DFT results

CaHfN2 [R-3m], Cd substituting for Ca, 1 in 16 / HSE06 (remark: doubtful: two programs disagree under PBEsol) / theoretical widest gap near the Fermi level: 1.520 eV / theoretical gap between filled and empty levels: 1.520 eV
2H delafossite cuprous aluminate, Bi at the Al position, 1 in 8 / M06-2X / theoretical widest gap near the Fermi level: 5.697 eV / theoretical gap between filled and empty levels: 5.697 eV
InN$_8$Sc$_6$Y [R3m], point defect V$_{Sc}$[0] (site 4 of 6), cell size N$_{atoms}$ = 48 / HSE06 (remark: doubtful: the moment doesn't fit the electron count, so bands are partly filled on this k-mesh) / theoretical widest gap near the Fermi level: 1.259 eV / theoretical gap between filled and empty levels: 0.000 eV / net spin moment of the cell: 2.5 μB / largest spin moment on one atom: 0.480 μB
monoclinic LaO$_4$Ta, point defect Sc$_{La}$, 1 of 4 replaced / PBE0-1/3 / theoretical widest gap near the Fermi level: 6.618 eV / theoretical gap between filled and empty levels: 6.618 eV
C$_2$N$_4$Si [Pn-3m], point defect Be$_{C}$, 1 of 16 replaced / PBEsol / theoretical widest gap near the Fermi level: 3.570 eV / theoretical gap between filled and empty levels: 0.513 eV
enargite-type Cu$_3$PSe$_4$, point defect Hf$_{Cu}$ (site 1 of 2), 1 of 12 replaced / HSE06 / theoretical widest gap near the Fermi level: 0.356 eV / theoretical gap between filled and empty levels: 0.000 eV [experiment: Cu3PSe4 (Pmn21): optical gap 1.4 eV (at room temperature, by diffuse reflectance, on a powder)]
AgAlS$_2$ [P3m1], point defect Na$_{Ag}$, with 11.1% sodium / GW (G0W0@r²SCAN) / theoretical widest gap near the Fermi level: 3.005 eV / theoretical gap between filled and empty levels: 3.005 eV [experiment: AgAlS2 (I-42d): band gap 3.19 eV (the energy of the direct band-edge exciton, at 300 K, by thermoreflectance spectroscopy, on a single crystal)]
Ga7Te10 [R32] / TM / theoretical widest gap near the Fermi level: 1.050 eV / theoretical gap between filled and empty levels: 1.050 eV
Al$_2$In$_3$N$_8$Sc$_3$ [P3m1], point defect O$_{i}$[0], cell size N$_{atoms}$ = 32 / LDA / theoretical widest gap near the Fermi level: 1.469 eV / theoretical gap between filled and empty levels: 1.469 eV
kesterite Cu$_2$Se$_4$SnZn / B3LYP / theoretical widest gap near the Fermi level: 1.189 eV / theoretical gap between filled and empty levels: 1.189 eV [experiment: band gap 1.0 eV]
LiNbO3-type MgTiO3 [R3c], Ir substituting for Mg, 1 in 8 / MS0 / theoretical widest gap near the Fermi level: 2.024 eV / theoretical gap between filled and empty levels: 0.000 eV [experiment: undoped MgTiO3 (geikielite, R-3): band gap 3.7 eV]
Cs$_3$FH$_2$ [I4/mmm] / HSE06 / theoretical widest gap near the Fermi level: 3.623 eV / theoretical gap between filled and empty levels: 3.623 eV
Cu$_2$O$_4$SnZn [C2/m] / r2SCAN / theoretical widest gap near the Fermi level: 0.740 eV / theoretical gap between filled and empty levels: 0.740 eV
PbCd3Se2Te2 [Pm], neutral Te-on-Cd antisite (site 3 of 3), 32-atom cell / RS-DDH / theoretical widest gap near the Fermi level: 1.659 eV / theoretical gap between filled and empty levels: 1.659 eV
3R delafossite CuO$_2$Y, point defect Bi$_{Cu}$, 1 of 13 replaced / r2SCAN / theoretical widest gap near the Fermi level: 1.237 eV / theoretical gap between filled and empty levels: 0.722 eV [experiment: undoped CuO2Y (phase not stated): optical gap 3.5 eV]
AgAl$_2$AuO$_4$ [P-6m2], point defect Cd$_{Al}$, 1 of 8 replaced / r2SCAN (remark: doubtful: the moment doesn't fit the electron count, so bands are partly filled on this k-mesh) / theoretical widest gap near the Fermi level: 1.027 eV / theoretical gap between filled and empty levels: 0.000 eV